- BaNiO₃ in Pnma, no. 62: DFT-PBE volume 13.8 Å³/atom; vs lab value: BaNiO3 (P63mc): volume = 13.20 Å³/atom (diffraction)
- CaNiRu in Imma: DFT-r2SCAN volume 16.5 Å³/atom
- BaMnFe₃O₇ in P2₁, no. 4: r2SCAN+U volume 13.3 Å³/atom
- LaCoO₃ in P6₃mc, no. 186: DFT-PBE volume 12.2 Å³/atom; vs lab value: LaCoO3 (Pm-3m): volume = 11.15 Å³/atom (diffraction)
- Lu2BiO4I in P4/nmm: DFT-PBE volume 18.0 Å³/atom
- LaAuSn in P6₃/mmc, no. 194: DFT-r2SCAN volume 26.9 Å³/atom
- LiAl(CO3)2 in C2/c: DFT-HSE06 volume 9.0 Å³/atom
- W2FeNiSi2 in Cmcm: DFT-r2SCAN volume 12.2 Å³/atom
- Mn₅Co₃N in P4/mmm, no. 123: DFT-r2SCAN volume 11.5 Å³/atom
- Zr₅RuSn₂ in I4/mcm, no. 140: DFT-r2SCAN volume 21.9 Å³/atom
- CsCuSe₄ in P1̄, no. 2: DFT-r2SCAN volume 31.5 Å³/atom
- Ca₄Pt₄CuAg in Pmmm, no. 47: DFT-r2SCAN volume 21.0 Å³/atom
- Cs2KLiCl4 in I-42d: r2SCAN+rVV10 volume 32.1 Å³/atom
- NaCaAl₄ in R3m, no. 160: DFT-r2SCAN volume 20.9 Å³/atom
- Gd2NiPt in Amm2: DFT-r2SCAN volume 21.6 Å³/atom
- LuAlB8 in Cmmm: DFT-PBE volume 9.8 Å³/atom
- WReB in P4/mbm: DFT-r2SCAN volume 11.9 Å³/atom
- Sr₂MnPoO₆ in Fm3̄m, no. 225: r2SCAN+U volume 13.4 Å³/atom
- Y₂Zr₃Si₄ in P2₁/c, no. 14: DFT-r2SCAN volume 20.2 Å³/atom
- LiCoGe in P4/nmm: DFT-r2SCAN volume 14.6 Å³/atom
- MnAc2GeO6 in Fm-3m: r2SCAN+U volume 12.7 Å³/atom
- LaZn2 in Imma: DFT-r2SCAN volume 22.1 Å³/atom; vs lab value: volume = 23.00 Å³/atom (diffraction)
- NaCa₄As₃ in P1, no. 1: DFT-r2SCAN volume 27.5 Å³/atom
- TbPt₂Al in Pnma, no. 62: DFT-PBE volume 18.6 Å³/atom